DFT results

InGaS2 [#160], neutral Ga-on-In antisite, 28-atom cell, chemical potentials of the pure elements by PBE+D3(BJ) => formation energy -0.41 eV
Cd2AsPO6, sheet by DFT (PBE) (remark: doubtful) => EA 6.30 eV
GeSi3 [#12] by DFT (PBEsol) => calculated band gap 0.45 eV
Ge4S2SeTe [#6], nanosheet, 1 monolayer by rev-vdW-DF2 => mean nearest-neighbor separation 2.495 Å, thickness excluding van der Waals radii 2.806 Å, a-axis lattice constant 3.919 Å, unit cell dimension b 8.623 Å
RhSi [P21/c] by DFT (PBE) => shortest interatomic distance d_min 2.421 Å
Cs2InBiBr5Cl [#107] by DFT (PBE) => electron effective mass m* 0.20 m0
LaPd2Zn [#194], neutral La monovacancy, 32-atom host supercell by DFT (PBEsol) => density of states within about 0.4 eV of the Fermi energy 0.458 states/eV per atom
InGa [#221] by DFT (PBE) => density of states within about 0.2 eV of the Fermi energy 0.409 states/eV per atom, average Fermi velocity 14.38 10⁵ m/s
ZnSnO3 (zinc tin trioxide) [#12] by DFT (PBE) => atomic volume 12.8 Å³/atom
MgGeN2 (magnesium germanium nitride) [#156] by PBE0@PBE => calculated lowest direct band-gap energy E_dir 2.139 eV [observed: MgGeN2 (Pna21): band gap 4.28 eV (film, optical transmittance)]
PdPt3S4 [#69], neutral Pd-on-Pt antisite (site 2 of 2), 24-atom cell, chemical potentials of the pure elements by DFT (PBEsol) => formation energy 0.08 eV
PtS2 [P-3m1], sheet, 4 layers by hybrid DFT (HSE06) => calculated band gap 0.91 eV [observed: PtS2 (P-3m1): optical gap 1.6 eV (nanostructure, 1 layer)]
TaSiC2 [#186], N at the C position (next to 3 Si and 1 Ta), dopant: N, 6.25% by AM05 => density of states within about 0.4 eV of the Fermi energy 0.390 states/eV per atom
orthorhombic nickel monogermanide by BLYP => calculated band gap 0.00 eV
VCoNiSi3 [#160], neutral vanadium monovacancy, 24-atom cell, chemical potentials of the pure elements by DFT (PBE) (remark: doubtful: it includes the strain energy of another functional's geometry) => formation energy 2.19 eV
zinc-blende BP [F-43m], (110) surface, 8.0 Å film by r²SCAN+D4 => EA 5.09 eV